DFT results

r²SCAN run on Ti2SiO6 in P42/mnm finished: formation energy = -3.1 eV per atom
r²SCAN run on NaY(CN2)2 in C2/m finished: bulk modulus = 55 GPa
r²SCAN+rVV10 run on trirutile-type LiFe2F6 finished: largest atomic moment = 3.74 μB, magnetisation = 0.00 T, lead of parallel spins over the best other order = -51 meV per magnetic atom
r²SCAN+rVV10 run on tetragonal Rb2TeI6 in P4/mnc finished: formation energy = -0.9 eV per atom
PBE run on Li14Mg2Si3 in R3m finished: magnetic moment = 0.0 μB per atom
r²SCAN run on PmPtBi in F-43m finished: density = 11.59 g/cm³, energy above competing phases = -140 meV/atom, states at Fermi level = 0.01 per eV per atom
r²SCAN+U run on CsCoCl3 in P63/mmc finished: largest atomic moment = 2.67 μB, magnetisation = 0.00 T, lead of parallel spins over the best other order = -5 meV per magnetic atom; vs expt.: ordered moment = 3.11 μB (single crystal, for Co, neutron diffraction)
r²SCAN+rVV10 run on CsPaSe3 in Pm-3m finished: density = 6.01 g/cm³, energy above competing phases = -43 meV/atom, cohesive energy = 4.79 eV/atom
r²SCAN linear response, mean field run on Ga2CrMoO6 in R3, transition: Néel finished: mean-field Néel temperature by linear response = 879 K
r²SCAN+U run on VWO4 in C2/m finished: magnetic moment = 0.0 μB per atom
r²SCAN+rVV10 run on CsInBr3 in I4/m finished: formation energy = -1.4 eV per atom
r²SCAN run on W2TeSeI2 in Imm2 finished: density = 8.77 g/cm³, energy above competing phases = 119 meV/atom, cohesive energy = 4.07 eV/atom
r²SCAN run on Na2Fe3O6 in P-1 finished: density = 4.11 g/cm³, energy above competing phases = 46 meV/atom, cohesive energy = 4.68 eV/atom
r²SCAN+U run on Ba2CrWO6 in I4/mmm (remark: the magnetic order is undecided) finished: largest atomic moment = 2.39 μB, magnetisation = 0.00 T, lead of parallel spins over the best other order = -13 meV per magnetic atom
r²SCAN+U+rVV10 run on NaAg4Mn2Cl12 in P2/m finished: formation energy = -1.0 eV per atom
r²SCAN+rVV10 run on HBr2 in P21/c finished: density = 3.47 g/cm³, energy above competing phases = 13 meV/atom, cohesive energy = 1.93 eV/atom
r²SCAN run on Be4AlS5 in I-4 finished: formation energy = -1.0 eV per atom
r²SCAN run on TiWOs2B2 in P-62m, no spin finished: volume = 12 Å³ per atom
r²SCAN run on SrPd3O4 in Pm-3n finished: density = 7.83 g/cm³, energy above competing phases = -87 meV/atom, cohesive energy = 4.49 eV/atom, states at Fermi level = 0.14 per eV per atom
HSE06 run on BiAuSe2 in P-3m1 finished: calculated least direct gap = 0.75 eV
r²SCAN+U run on Ca4FeO5 in C2/m finished: formation energy = -2.9 eV per atom
PBE run on K2TiOS2 in Cc finished: formation energy = -1.8 eV per atom
PBE run on BaCdGe in Pnma finished: volume = 29 Å³ per atom; vs expt.: BaCdGe (P63/mmc): volume = 29.99 Å³/atom (diffraction)
r²SCAN run on Nb4RuP in I422 finished: magnetic moment = 0.0 μB per atom